Ba3Sc2Cu2O5S2 (I4/mmm, No. 139), -0.5% isotropic strain within the (110) plane
functional: HSE06
computed smallest direct gap: 2.980 eV
measured: unstrained Ba3Sc2Cu2O5S2 (I4/mmm): band gap 3.24 eV (powder, diffuse reflectance)